DFT results

Ni4Cu3Sn7 [P3m1] was studied in GGA-PBEsol, where its volume equals 19.4 Å³ per atom.
Ta₂ZrSi₆ [#21] (under biaxial strain of -1.6% in the (010) plane) was studied in r²SCAN, where its volume equals 14.7 Å³ per atom.
PbAgCa₂ [#38] was studied in GGA-PBE, where its volume equals 29.4 Å³ per atom.
Within GGA-PBE, SnLi₂N₂ [#164] is found to have a volume of 10.3 Å³ per atom.
MoWTiTa [#59] (uniaxial strain ε = +3% along [100]) was studied in GGA-PBEsol, where its volume equals 16.2 Å³ per atom.
SiSn [#44] (under biaxial strain of +1.2% in the (001) plane) was studied in PW91, where its volume equals 28.7 Å³ per atom.
Sc2AlGaO6 [R3] (+1.2% biaxial strain in the (0001) plane) was studied in GGA-PBE, where its volume equals 10.7 Å³ per atom.
Pb₃SeO₆ [#63] (under an applied pressure of 3 GPa) was studied in rVV10, where its volume equals 18.0 Å³ per atom.
Hg₄Se₃S [#215] (under biaxial strain of -1.2% in the (001) plane) was studied in GGA-PBEsol, where its volume equals 27.9 Å³ per atom.
Within PET-OMat-S (machine-learned potential), V₂S₅ [#65] (P2/m starting geometry) is found to have a volume of 22.0 Å³ per atom.
Within optB88-vdW, PbH₂GeO₄ [#122] (under an applied pressure of 6 GPa) is found to have a volume of 11.4 Å³ per atom.
Within SevenNet-0 (machine-learned potential), RuMn₃Si₄ [#146] (under an applied pressure of 4 GPa) is found to have a volume of 11.6 Å³ per atom.
Pt4GeV [P-6m2] (+2.4% biaxial strain in the (0001) plane) was studied in GGA-PBEsol, where its volume equals 15.2 Å³ per atom.
Ni₃PtGeSi₃ [#6] (under an applied pressure of 8 GPa) was studied in MACE-MPA-0 (machine-learned potential), where its volume equals 12.7 Å³ per atom.
α-cristobalite-like CO₂ [#92] was studied in r²SCAN, where its volume equals 7.5 Å³ per atom. Measurements on CO2 (Pa-3) find a volume of 14.82 Å³/atom (150 K, diffraction).
Within SevenNet-l3i5 (machine-learned potential), HfPbO₃ [#99] is found to have a volume of 14.5 Å³ per atom. Experimentally, HfPbO3 (Pbam) has a volume of 14.10 Å³/atom (100 K, diffraction).
Within PET-MAD-S 1.6 (machine-learned potential), Mo₂W₂Nb [#8] (under biaxial strain of +3.6% in the (001) plane) is found to have a volume of 17.0 Å³ per atom.
Within MACE-MPA-0 (machine-learned potential), Pt₂GeSi [#26] (under biaxial strain of +0.75% in the (001) plane) is found to have a volume of 16.1 Å³ per atom.
Within PBE+D3(BJ), WNbSe₄ [#187] (under biaxial strain of +1.2% in the (0001) plane) is found to have a volume of 20.8 Å³ per atom.
Within r²SCAN, Sn₂PbBaO₆ [#8] is found to have a volume of 13.9 Å³ per atom.
Within LDA, Hf₂CTe₂ [#139] is found to have a volume of 24.1 Å³ per atom.
Within vdW-DF-C09, CdSiAsCl [P3m1] (at 4 GPa) is found to have a volume of 23.2 Å³ per atom.
alpha-cristobalite GeO₂ [#92] (under biaxial strain of +2% in the (001) plane) was studied in GGA-PBE, where its volume equals 16.2 Å³ per atom. In experiments on unstrained GeO2 (P42/mnm), the volume is 9.26 Å³/atom (diffraction).
CuBr [#205] was studied in GGA-PBEsol, where its volume equals 19.4 Å³ per atom. In experiments on CuBr (F-43m), the volume is 23.03 Å³/atom (diffraction).